Calculated properties

Task: estimate the HSE06+D3(BJ) result for SnSiS2Se2 (C2/m).
Answer: theoretical band gap 0.51 eV

Task: estimate the LDA result for Sr₄Au₆AlGa (Fmm2).
Answer: theoretical band gap 0.00 eV

Q: What does BLYP give for Cs₄PtO₄ (C2/m)?
A: The theoretical band gap is 0.00 eV.

Q: What does vdW-DF give for HgO (R3m) (remark: doubtful: it relaxed to a cell whose proportions differ from the given one's by over 8%)?
A: The theoretical band gap is 0.00 eV.
When HgO (Pnma) is measured, the band gap is 2.19 eV (powder, photoconductivity).

Task: estimate the r2SCAN result for Rb₃KCa₂Pb₂ (Pm) (+1.5% (100) biaxial strain, out-of-plane dimension fixed).
Answer: theoretical band gap 0.00 eV

Q: What does WC give for Ga₂Al₂P₃Sb (Cm)?
A: The theoretical band gap is 0.70 eV.

Q: What does PBEsol give for MnAuCu (I4mm)?
A: The theoretical band gap is 0.00 eV.

Task: estimate the HSEsol result for AgCd₅ (I4/mcm).
Answer: theoretical band gap 0.00 eV